compound  symmetry  experiment  functional  volume [Å³ per atom]
BaCuTe2  P21/c  -  DFT-r2SCAN  30.4
NiGaSn  F-43m  -  DFT-r2SCAN  17.2
ZnSc3O  Pm-3m, #221  -  DFT-r2SCAN  16.4
ZnAg3F6  P21/c, #14  -  r2SCAN+rVV10  13.3
Hf2CaSrO6  Imm2, #44  -  DFT-r2SCAN  13.3
Al4Ag5  P-1, #2  -  DFT-r2SCAN  16.4
Zr10C9  C2/c, #15  -  DFT-r2SCAN  13.8
CuBSeS  Cc, #9  -  DFT-r2SCAN  15.4
Bi3In5O12  Ia-3d  -  DFT-HSE06  14.4
IrMn2  I4/mmm, #139  -  DFT-r2SCAN  14.1
α-quartz beryllium fluoride  -  volume 11.21 Å³/atom (100 K, diffraction)  DFT-r2SCAN  10.8
MnHf3N  Cmcm, #63  -  DFT-r2SCAN  16.4
Ti7ZrZn16O32  C2/m, #12  -  r2SCANh  10.8
Rh3ThAs2  C2/m, #12  -  DFT-r2SCAN  17.3
YAsP4  P21/m, #11  -  r2SCAN+rVV10  20.8
SnBaTeO6  P312, #149  -  DFT-HSE06  15.9
Sn2CdMgSb4  I-4, #82  -  r2SCAN+rVV10  34.3
CaAl2O4 (monocalcium aluminate)  P21, #4  CaAl2O4 (P21/c): volume 12.73 Å³/atom (diffraction)  DFT-r2SCAN  12.8
ZnCd3O4  Pmn21, #31  -  DFT-r2SCAN  15.0
BiGa8As7  F-43m, #216  -  DFT-r2SCAN  23.8
GdNaO2  R-3m, #166  GdNaO2 (I41/amd): volume 14.28 Å³/atom (diffraction)  DFT-r2SCAN  14.3
NiScB2  Pnma, #62  -  DFT-r2SCAN  10.3
GaNi2Li  I4/mmm, #139  -  DFT-r2SCAN  11.1
Zr3Sr4O10  Fmm2, #42  -  DFT-r2SCAN  14.8